orthorhombic PtMg2O4 (Imma) was studied in DFT-r2SCAN, where its total magnetic moment per atom equals 0.00 μB/atom. a doped AlAs layer (d = 1.1 µm, N = 1·10¹⁵ cm⁻³) was studied in PBE bands matched to HSE06, with golden-rule ionisation and PBE phonon scattering in an energy-diffusion equation, where its electric field for a hole ionisation coefficient of 10⁴ cm⁻¹ equals 0.537 MV/cm. When YS (Fm-3m) is measured, the volume is 20.65 Å³/atom (diffraction). rocksalt yttrium monosulfide (Fm-3m) was studied in r2SCAN+rVV10, where its average volume per atom equals 20.9 Å3/atom. copper containing trace antimony at 350 °C under an applied −1.5 GPa was studied in PBEsol barriers and modes in the five-frequency model (remark: positive pressure is hydrostatic tension), where its log10 of the impurity diffusion coefficient in cm² s⁻¹ equals -16.53. In the lab, SiS2 (Ibam) shows a formation enthalpy of -250 kJ/mol (298 K, thermochemical tables). orthorhombic silicon disulfide (SiS2) (Pmna) was studied in DFT-r2SCAN, where its formation energy from the elements equals -0.75 eV/atom. Within r2SCAN+rVV10, trigonal UGa2O6 (P-31m) is found to have a total magnetic moment per atom of 0.00 μB/atom. Within DFT-r2SCAN, tetragonal RuFe4Si5 (P4/mmm) is found to have a density of 7.25 g/cc, a cohesive energy per atom of 5.14 eV/atom and a Fermi-level density of states of 0.16 per eV per atom. Within our DFT code (r2SCAN), Li-doped SnS (10^18.75 cm⁻³) grown at 400 °C with an anion share of 0.8 is found to have a log10 of the hole concentration in cm⁻³ of 19.65, an acceptor level E_A of 0.00141 eV and a supersaturation (μ − μ_sat) of -0.342 eV. orthorhombic calcium silicon nitride (CaSiN2) (P212121) was studied in an estimate of Ce³⁺'s light (PBEsol ΔSCF and a learned potential's force constants, scaled to measurement), where its estimated photon energy of 5d → 4f emission from trivalent cerium equals 2.34 eV. Cs2ZrI6 (Fm-3m) was studied in r2SCAN+rVV10, where its total magnetic moment per atom equals 0.00 μB/atom. Within DFT-r2SCAN, MnGa4 (Im-3m) is found to have a formation energy from the elements of -0.14 eV/atom. Within r2SCAN+rVV10, cubic ordered Ba0.5Ca0.5(310) surface (Pm-3m) is found to have a surface energy of 0.48 J/m2. Within r2SCAN+rVV10, tetragonal AuScBa2Si2(001) surface (P-4m2) is found to have a work function φ of 1.98 eV. Within VASP (mBJ), 0.6 µm of GaP, doped to 1e15 cm⁻³ is found to have a voltage at breakdown of 34.7 V and an electric field for a hole ionisation coefficient of 10⁴ cm⁻¹ of 0.505 MV/cm. Within DFT-r2SCAN, the (10-12) surface of AcGaGe (P63/mmc) is found to have a surface energy of 0.68 J/m2. Cs2TiO3 (Cmcm) was studied in r2SCAN+rVV10, where its density equals 4.38 g/cc, its energy relative to the most stable decomposition products equals 23 meV per atom and its cohesive energy per atom equals 5.16 eV/atom.